α-quartz germanium dioxide by HSE06@PBE → calculated band gap E_g 5.27 eV [measured: band gap 6.6 eV (hexagonal, quartz type)]
TiVWMoS8 in Pmm2 by TPSS → calculated band gap E_g 0.00 eV
MgVSbO6 in #8 by PBEsol → calculated band gap E_g 1.87 eV
wurtzite SiGe in P63mc by HSE06 → calculated band gap E_g 1.02 eV [measured: Si0.5Ge0.5 (alloy, amorphous): optical gap 1.45 eV (film, hydrogenated a-Si,Ge:H, about 50 at.% Ge, glow discharge, Tauc plot)]
B20 CoGe in P213, (001) surface, 4.6 Å film by PBEsol → calculated band gap E_g 0.00 eV [measured: bulk CoGe (P213): band gap 0 eV (metallic, no gap)]
CsRbGeF6 in #216 by PBEsol → calculated band gap E_g 5.92 eV
θ-Al2Cu in #140, (100) face, thickness t = 9.1 Å by PBEsol → calculated band gap E_g 0.00 eV [measured: bulk Al2Cu (Al2Cu type, I4/mcm): band gap 0 eV (a metal, no gap)]
Ga3PAs2 in #156, (11-20) face, thickness t = 3.9 Å by PBE0@PBE → calculated band gap E_g 3.05 eV
ordered Ge0.5Si0.5O2 in #14, (001) face, thickness t = 9.4 Å by HSE06@PBE → calculated band gap E_g 4.49 eV
NiFe in #12, (100) face, thickness t = 12.2 Å by PBEsol → calculated band gap E_g 0.00 eV
SnPb2SeTe2 in P-3m1, (10-10) surface, 15.4 Å film by HSE06 → calculated band gap E_g 0.76 eV
Cd6Te3S2Se in Cm by HSE06@PBE → calculated band gap E_g 1.24 eV
ordered Sn0.5Ge0.5S0.5Se0.5 in #160, (11-20) face, thickness t = 4.0 Å by PBE0@PBE → calculated band gap E_g 2.42 eV
ordered In1.5Ga0.5O3 in #146 by HSE06@PBE → calculated band gap E_g 2.92 eV
tin in #225, (111) face, thickness t = 13.7 Å by PBEsol → calculated band gap E_g 0.00 eV [measured: bulk Sn (α (gray tin), Fd-3m): band gap 0.0 eV (zero-gap)]
ordered PtSe1.25S0.75, 2D form by HSE06@PBE → calculated band gap E_g 2.06 eV
antimony telluride, 2D form by PBE → calculated band gap E_g 0.73 eV
Fe2AlB2 MAB phase, (100) face, thickness t = 8.7 Å by r2SCAN → calculated band gap E_g 0.00 eV [measured: bulk Fe2AlB2 (Cmmm): band gap 0 eV (metallic, no gap)]
ordered In0.5Ga0.5Se0.5Te0.5 in #156, 2D form, 2-layer stack by HSE06@PBE → calculated band gap E_g 1.11 eV
SnWS2Se2 in #187 by HSE06 → calculated band gap E_g 0.00 eV
wurtzite cadmium telluride in #186, (11-20) face, thickness t = 11.5 Å by optB88-vdW → calculated band gap E_g 1.39 eV [measured: CdTe (wurtzite, P63mc): band gap 1.53 eV (nanostructure, micro-photoluminescence)]
ordered W0.5Mo0.5O2 in #65, (010) face, thickness t = 14.0 Å by PBEsol+U → calculated band gap E_g 0.00 eV
ordered Sb2Se1.5Te1.5 in #12, (010) face, thickness t = 8.3 Å by HSE06 → calculated band gap E_g 1.35 eV [measured: bulk Sb2Se1.5Te1.5 (alloy): optical gap 0.09 eV (optical properties)]
HgZnBiBr in P3m1 by PBEsol → calculated band gap E_g 0.00 eV